Computed values

* Y4CNS2 (P2/m): r²SCAN+SOC DOS near EF (about ±0.2 eV) 0.212 states/eV per atom
* Sc3Zr (P4/mmm): WC DOS near EF (about ±0.2 eV) 1.629 states/eV per atom, average band velocity magnitude at EF 2.171 10⁵ m/s
* ZnPbHgSnS4 (Pmm2, No. 25): DFT-PBEsol (remark: doubtful: the cell and its end members may not have kept one structure) E_mix (ref. Pb2HgSnS4 and Zn2HgSnS4, both Pmm2) 40.51 meV atom⁻¹
* LaNiCu2 (R-3m, No. 166): DFT-HSE06 computed band gap 0.00 eV
* GePb3C3Sn (Amm2, No. 38): vdW-DF-cx (remark: doubtful: it includes the strain energy of another functional's geometry) ΔEf 1.24 eV/atom
* CuSiSO2 (Pmc2_1, No. 26): HSE06+D3(BJ) (remark: doubtful) V/N 13.8 Å3/atom
* SrAl2O4 (strontium aluminate) (P6_322, No. 182), lattice parameters set to BaAl2O4 values: DFT-HSE06 computed smallest direct gap 5.136 eV; vs expt.: unstrained SrAl2O4 (P21): optical gap = 6.5 eV (onset of fundamental absorption in VUV spectra)
* Sc2AlN3 (Immm, No. 71), uniaxial strain ε = -1.5% along [001]: DFT (LDA) computed smallest direct gap 1.498 eV